Calculated properties

rocksalt europium monotelluride; DFT-LDA; bulk modulus K 44 GPa; vs expt.: bulk modulus 40 GPa (298 K)
SrAuSi3 [I4mm]; hybrid DFT (HSE06); θ_D 336 K; vs expt.: Debye temperature 410 K (polycrystal, calorimetric, low-temperature specific heat)
rock-salt KCl [Fm-3m]; AM05; isotropic shear modulus 9.11 GPa; isotropic Young's modulus 22.9 GPa; Poisson coefficient ν in the isotropic approximation 0.255; elastic tensor component C11 34.6 GPa; elastic tensor component C12 6.1 GPa; elastic tensor component C13 6.1 GPa; vs expt.: shear modulus 9.44 GPa, Young's modulus 25 GPa (cubic, 293 K, polycrystalline average calculated from single-crystal elastic data), Poisson's ratio 0.276 (rock salt, single crystal, 297 K, Hill average of single-crystal elastic constants, resonance), C11 40 GPa (NaCl type, single crystal), C12 6.9 GPa (sylvite, single crystal, 298 K)
chalcopyrite cadmium germanium diphosphide; DFT (PBE); lattice parameter a 5.801 angstrom; c lattice constant 10.979 angstrom; vs expt.: a = 5.741, c = 10.775 Å
manganese(II) metasilicate clinopyroxene; SCAN; elastic tensor component C33 156 GPa; elastic tensor component C44 53.8 GPa; elastic tensor component C66 53.9 GPa
TlAgSe2 [P-31m]; optB86b-vdW; total magnetic moment per atom 0.00 Bohr magnetons per atom
bismuthinite (Bi2S3) [Pnma]; revPBE (remark: it relaxed far from the starting structure); theoretical smallest valence-to-conduction band separation at the same k-point 1.53 eV; vs expt.: Bi2S3 (Pnma): smallest direct gap 1.7 eV (electrodeposited film)
thorium oxide sulfide (ThOS) [P4/nmm]; revTPSS; formation energy -3.12 eV/atom
α-caesium antimony chloride [P321]; HSE06, corrected for spin-orbit coupling; formation energy -1.50 eV/atom
NaSi₃BO₈ [P-1]; optB88-vdW; formation energy -2.81 eV/atom
B2 HfCo [Pm-3m]; DFT-LDA; volume 14.6 Å³/atom; vs expt.: volume 15.84 Å³/atom (diffraction)
Y-124 (Y-124); r2SCAN0; spin contribution to the Cu magnetic moment 0.74 μ_B
Mn7SiO12 [I41/acd]; r2SCAN+rVV10; elastic tensor component C33 321 GPa; elastic tensor component C44 79.6 GPa; elastic tensor component C66 50.2 GPa
alpha-germanium(II) selenide [Pnma], lattice parameters and atomic positions from r2SCAN+rVV10; r2SCAN+rVV10 with independent particles and G0W0's gap, where absorption reaches 1 per μm; theoretical optical gap 2.03 eV; vs expt.: band gap 1.2 eV (optical)
Ni2TaAl [Fm-3m]; B3LYP; lattice parameter a 5.992 angstrom; vs expt.: a = 5.96 Å
La₃LuSe₆ [Pnnm], lattice parameters and atomic positions from r2SCAN+rVV10; r2SCAN with spin-orbit coupling; theoretical smallest valence-to-conduction band separation at the same k-point 0.65 eV; vs expt.: band gap 1.26 eV (powder, diffuse reflectance)
CsGeB₃O₇ [Pna2₁]; revTPSS; theoretical E_g 4.85 eV; vs expt.: band gap 5.76 eV
PdSn2 [I41/acd]; r2SCAN+rVV10; lattice parameter a 6.503 angstrom; c lattice constant 24.427 angstrom; vs expt.: a = 6.491, c = 24.353 Å (diffraction)
thortveitite-type Mn2P2O7 [C2/m]; PBE+D3 (remark: D3 may have made this false); lattice parameter a 6.667 angstrom; length of lattice vector b 8.559 angstrom; c lattice constant 4.558 angstrom; lattice parameter β 102.91 deg; vs expt.: a = 6.62, b = 8.578, c = 4.538 Å (powder, 296 K, X-ray diffraction, on the paper's own axes)
honeycomb lithium iridate; hybrid DFT (HSE06); theoretical E_g 1.17 eV; vs expt.: band gap 0.34 eV (optical conductivity onset)
monazite neodymium(III) phosphate; PBE0; elastic tensor component C33 185 GPa; elastic tensor component C44 57.1 GPa; elastic tensor component C66 54.4 GPa
BaV₂O₆·H₂O [P2₁2₁2₁]; optB88-vdW; theoretical E_g 3.05 eV
perovskite europium titanium oxide [Pm-3m], structure relaxed at the r²SCAN level; LAK; theoretical E_g 0.00 eV
monazite-type samarium(III) phosphate; r2SCANh; formation energy -3.31 eV/atom; vs expt.: formation enthalpy -1966 kJ/mol, or -3.396 eV/atom (monazite, powder, 298.15 K, high temperature drop solution calorimetry)